{"formula": "yttrium niobate", "sg": "Cmmm", "xc": "PBE", "remark": "without LO-TO splitting", "maximum zone-center phonon frequency (no LO-TO splitting) [1/cm]": 763, "experiment": "YNbO4 (M fergusonite (monoclinic), C2/c): highest zone-centre phonon 832 cm⁻¹ (Raman-active modes only, Raman spectroscopy)"}
{"formula": "arsenic", "sg": "Pm-3m", "xc": "LDA", "B_0 [GPa]": 88, "experiment": "As (R-3m): bulk modulus 41.2 GPa (single crystal, single-crystal X-ray diffraction in helium at room temperature)"}
{"formula": "Hf4PtCd", "sg": "C2/m", "xc": "LDA", "remark": "doubtful: it includes the strain energy of another functional's geometry", "formation energy from the elements [eV/atom]": -0.39}
{"formula": "InNO4", "sg": "P3221", "xc": "SevenNet-l3i5 (machine-learned potential)", "wavenumber of the lowest-lying optical phonon at the Brillouin zone centre (negative if imaginary) [1/cm]": -60.37}
{"formula": "TiNb2N3", "sg": "P4/mmm", "xc": "PBEsol", "volume [Å^3/atom]": 10.1}
{"formula": "In5AlAs2Sb4", "sg": "P3m1", "xc": "PBEsol", "remark": "doubtful: it includes the strain energy of another functional's geometry", "formation energy from the elements [eV/atom]": -0.09}
{"formula": "BaPbRu2O6", "sg": "Imm2", "xc": "SevenNet-0 (machine-learned potential)", "wavenumber of the lowest-lying optical phonon at the Brillouin zone centre (negative if imaginary) [1/cm]": 49.09}
{"formula": "TiMoSSe3", "sg": "P3m1", "case": "at the lattice parameters of WMoSSe3", "xc": "LDA", "DOS within ~0.2 eV of E_F [states/eV per atom]": 0.280}
{"formula": "K2TaNbS6", "sg": "Fm-3m", "xc": "SevenNet-0 (machine-learned potential)", "remark": "without LO-TO splitting", "maximum zone-center phonon frequency (no LO-TO splitting) [1/cm]": 419}
{"formula": "PbAs2S2Te2", "sg": "R-3m", "xc": "LDA (VWN)", "harmonic average of the effective mass of holes over crystal directions [m_e]": 0.214}
{"formula": "Sr2ZrTiO6", "sg": "Amm2", "case": "Amm2 symmetry before relaxation", "xc": "rigid-ion Morse (force field)", "remark": "doubtful", "polycrystalline shear modulus in the Voigt-Reuss-Hill approximation [GPa]": 101.4, "Hill-averaged Young's modulus [GPa]": 254.9, "Poisson's ratio (Voigt–Reuss–Hill average)": 0.257, "polycrystalline P-wave velocity [km s⁻¹]": 7.781, "shear sound speed (polycrystalline) [km s⁻¹]": 4.452, "Θ_D (elastic) [K]": 621.3}
{"formula": "InB7N8", "sg": "Cmm2", "xc": "HSE06@PBE", "theoretical minimum direct band gap [eV]": 4.120}
{"formula": "YAlO3", "sg": "R3m", "xc": "vdW-DF", "theoretical minimum direct band gap [eV]": 2.406}
{"formula": "Pb2HfZrO6", "sg": "P4/mmm", "xc": "LAK", "remark": "doubtful", "electron effective mass [m_e]": 0.30}
{"formula": "RuSi2", "sg": "Fm-3m", "xc": "PBEsol", "volume [Å^3/atom]": 14.9}
{"formula": "mercurous nitrate", "sg": "R3m", "xc": "MACE-MPA-0 (machine-learned potential)", "remark": "doubtful: it relaxed to a cell whose proportions differ from the given one's by over 8%", "volume [Å^3/atom]": 18.2, "experiment": "HgNO3 (P21): volume 15.12 Å³/atom (diffraction)"}
{"formula": "NaLaAl2Ge2", "sg": "Pmm2", "xc": "PET-MAD-S 1.6 (machine-learned potential)", "remark": "without LO-TO splitting", "maximum zone-center phonon frequency (no LO-TO splitting) [1/cm]": 393}
{"formula": "Ba2HfZrO6", "sg": "P4/mmm", "case": "+2.25% uniaxial strain along [001], other dimensions held", "xc": "PBEsol", "remark": "without LO-TO splitting", "maximum zone-center phonon frequency (no LO-TO splitting) [1/cm]": 652}
{"formula": "1T-tin diselenide", "sg": "P-3m1", "case": "uniaxial strain ε = +2% along [1-100]", "xc": "PET-MAD-S 1.6+D3(BJ) (machine-learned potential)", "elastic strain energy [meV atom⁻¹]": 2.941, "uniaxial tensile stress (negative in compression) [GPa]": 1.752}
{"formula": "Li4Mg2SiSn", "sg": "Cmm2", "case": "+1% uniaxial strain along [001]", "xc": "PBEsol", "d_max from Si to its first coordination shell [Å]": 3.465, "strain averaged over the two transverse directions [%]": -0.329}
{"formula": "RuCoNiSi6", "sg": "P3m1", "case": "uniaxial strain ε = -2.25% along [0001]", "xc": "PBE", "DOS within ~0.2 eV of E_F [states/eV per atom]": 0.368, "elastic strain energy [meV atom⁻¹]": 4.054, "uniaxial tensile stress (negative in compression) [GPa]": -4.404}
{"formula": "C15 TaV2", "sg": "Fd-3m", "case": "[001] axis strained by +2%, remaining dimensions unchanged", "xc": "MACE-MPA-0 (machine-learned potential)", "wavenumber of the lowest-lying optical phonon at the Brillouin zone centre (negative if imaginary) [1/cm]": 124.1}
{"formula": "SnSiO4", "sg": "P63mc", "xc": "PBE", "theoretical electronic band gap [eV]": 2.99}
{"formula": "Re2O4Cl5", "sg": "P1", "case": "-0.75% isotropic strain within the (001) plane", "xc": "r2SCAN+rVV10", "volume [Å^3/atom]": 21.1, "experiment": "unstrained Re2O4Cl5 (P1): volume 22.82 Å³/atom (diffraction)"}
{"formula": "InGaAl2Sb4", "sg": "P-4m2", "case": "uniaxial strain ε = +1% along [110]", "xc": "PBE", "theoretical minimum direct band gap [eV]": 0.237}
{"formula": "SnGe2Se3", "sg": "Cm", "case": "+1.5% [001]/[010] shear strain", "xc": "PET-OMAD-S (machine-learned potential)", "elastic strain energy [meV atom⁻¹]": 0.130, "shearing stress [GPa]": 0.134}
{"formula": "1T-NiTe2", "sg": "P-3m1", "xc": "LDA", "DOS within ~0.2 eV of E_F [states/eV per atom]": 0.527, "avg. Fermi velocity v_F [10⁵ m/s]": 6.304}
{"formula": "HfZrO4", "sg": "Pban", "xc": "PBE", "volume [Å^3/atom]": 11.4}
{"formula": "zinc-blende cadmium telluride", "case": "-2.4% isotropic strain within the (001) plane", "xc": "GW (G0W0 from LDA)", "theoretical electronic band gap [eV]": 1.14, "experiment": "unstrained CdTe (F-43m): band gap 1.45 eV (298 K)"}
{"formula": "matlockite-type BaFCl", "case": "uniaxial strain ε = +1% along [110]", "xc": "PBE", "lattice parameter along the a axis [Å]": 4.459, "lattice parameter c [Å]": 7.304, "density [g/cc]": 4.386, "avg. NN distance r_NN [Å]": 2.867, "smallest first-neighbour distance of barium [Å]": 2.681, "d_max from Ba to its first coordination shell [Å]": 2.681, "experiment": "unstrained BaFCl (tetragonal, P4/nmm): density 4.51 g/cm³ (291 K); unstrained BaFCl (PbFCl type, P4/nmm): a = 4.391 Å"}
{"formula": "Sr2BrI3", "sg": "P3m1", "xc": "SevenNet-l3i5+D3(BJ) (machine-learned potential)", "wavenumber of the lowest-lying optical phonon at the Brillouin zone centre (negative if imaginary) [1/cm]": 18.36}
{"formula": "CoNiSi4", "sg": "R-3m", "xc": "PET-MAD-S 1.6 (machine-learned potential)", "volume [Å^3/atom]": 12.6}